DFT results

Calculations on HfAg (P4/nmm) with r2SCAN+SOC yield an atomic volume of 19.3 A^3/atom.
With DFT-r2SCAN, we obtain for TaIr (I41/amd) an atomic volume of 15.9 A^3/atom. As measured, TaIr (Pmma) has a volume of 15.47 Å³/atom (diffraction).
Calculations on BiSbSe3 (Cm) with PET-MAD-S 1.6+D3(BJ) (machine-learned potential) yield an atomic volume of 28.4 A^3/atom.
With MACE-MPA-0 (machine-learned potential), we obtain for LiMoOsAl (#216) an atomic volume of 13.8 A^3/atom.
Calculations on Sr2PdAg3Ga4 (#115) with DFT-r2SCAN yield an atomic volume of 21.4 A^3/atom.
With PET-OMAD-S (machine-learned potential), we obtain for Ca3PClI2 (#123) an atomic volume of 30.2 A^3/atom.
With HSEsol+SOC, we obtain for LaAuGa2 (#63) an atomic volume of 20.2 A^3/atom.
With MACE-MPA-0 (machine-learned potential), we obtain for Ru5NiPt2 (#12) an atomic volume of 14.0 A^3/atom.
Calculations on Ca3Pt4Ga2 (#12) with SevenNet-l3i5 (machine-learned potential) yield an atomic volume of 21.4 A^3/atom.
Calculations on SnCd2HgSe4 (#82) with PET-MAD-S 1.6 (machine-learned potential) yield an atomic volume of 31.3 A^3/atom.
Calculations on Ca4MgTe5 (#166) with DFT-PBEsol yield an atomic volume of 30.0 A^3/atom.
With DFT-r2SCAN, we obtain for Hf4TeSe3 (C2) an atomic volume of 20.3 A^3/atom.
Calculations on DyNiIn2 (#63) with SevenNet-l3i5 (machine-learned potential) yield an atomic volume of 21.0 A^3/atom.
Calculations on InGaSeS (Ima2) with DFT-r2SCAN yield an atomic volume of 24.8 A^3/atom.
Calculations on Sn2Ge2SeTe3 (#8) with DFT-PBEsol yield an atomic volume of 27.5 A^3/atom.
With EAM (force field), we obtain for Pt4Ag5 (#139) an atomic volume of 15.6 A^3/atom.
With DFT-PBEsol, we obtain for In2BiSbO4 (#10) an atomic volume of 16.2 A^3/atom.
Calculations on CaCu2P2 (#129) with DFT-r2SCAN yield an atomic volume of 15.7 A^3/atom.
With DFT-r2SCAN, we obtain for V4Fe3CoPt2Ni6 (C2) an atomic volume of 12.0 A^3/atom.
With DFT-HSE06, we obtain for RaCd2P2 (P-3m1) an atomic volume of 26.7 A^3/atom.
Calculations on CoNi4Pd (#123) with DFT-PBEsol yield an atomic volume of 11.2 A^3/atom.
Calculations on TaMoO4 (#109) with DFT-PBEsol yield an atomic volume of 11.3 A^3/atom.
Calculations on UMoB4 (Cmmm) with DFT (LDA) (remark: doubtful) yield an atomic volume of 10.0 A^3/atom.
With MACE-MPA-0 (machine-learned potential), we obtain for Ti3Co2IrRh3Al3 (#44) (remark: doubtful: it relaxed to a cell whose proportions differ from the given one's by over 8%) an atomic volume of 13.7 A^3/atom.
Calculations on Ti3Co2Cu (P-3m1) with EAM (force field) yield an atomic volume of 14.3 A^3/atom.
Calculations on Au2Ag8In (#12) with DFT-PBEsol yield an atomic volume of 17.1 A^3/atom.
Calculations on Ca2Mg3Ag (P63/mmc) with PET-OMat-S (machine-learned potential) yield an atomic volume of 26.1 A^3/atom.
With DFT-HSE06, we obtain for cesium tetrafluoroantimonate(III) (CsSbF4) (#5) an atomic volume of 23.2 A^3/atom. When CsSbF4 (Pbam) is measured, the volume is 20.03 Å³/atom (diffraction).
Calculations on Mg2NiO4 (#65) with DFT-r2SCAN yield an atomic volume of 9.9 A^3/atom.
With r2SCAN+D3(BJ), we obtain for PtPd3Te4Se4 (#8) an atomic volume of 22.0 A^3/atom.
Calculations on TiV (#129) with MACE-MPA-0 (machine-learned potential) yield an atomic volume of 15.2 A^3/atom.
Calculations on InGa2P2Sb (#8) with DFT-PBEsol yield an atomic volume of 24.3 A^3/atom.